{"compound": "PtInAl", "space_group": "F-43m", "system": "(001)-plane biaxial strain: +3.6%", "method": "PET-OMat-S (machine-learned potential)", "volume [Å³ per atom]": 20.7}
{"compound": "L11 PtCu", "space_group": "R-3m", "system": "at 6 GPa", "method": "PET-OMAD-S (machine-learned potential)", "volume [Å³ per atom]": 13.0}
{"compound": "Ga8N5P3", "space_group": "P3m1", "method": "PBE+D3(BJ)", "volume [Å³ per atom]": 16.4}
{"compound": "NbWC2", "space_group": "Pmm2", "method": "MACE-MPA-0 (machine-learned potential)", "volume [Å³ per atom]": 10.9}
{"compound": "ZrNbCN", "space_group": "P4/mmm", "system": "under uniaxial strain of -1.5% in the [001] direction", "method": "CHGNet 0.3.0 (machine-learned potential)", "volume [Å³ per atom]": 11.9}
{"compound": "TaSb2BiO10", "space_group": "Amm2", "method": "PET-OMat-S (machine-learned potential)", "volume [Å³ per atom]": 17.8}
{"compound": "zinc-blende CdS", "space_group": "F-43m", "system": "+1% biaxial strain in the (001) plane", "method": "CHGNet 0.3.0 (machine-learned potential)", "volume [Å³ per atom]": 26.3, "lab value": "unstrained CdS (F-43m): volume 24.81 Å³/atom (diffraction)"}
{"compound": "MoSeTe", "space_group": "P-3m1", "method": "PBE+D3(BJ)", "volume [Å³ per atom]": 21.9}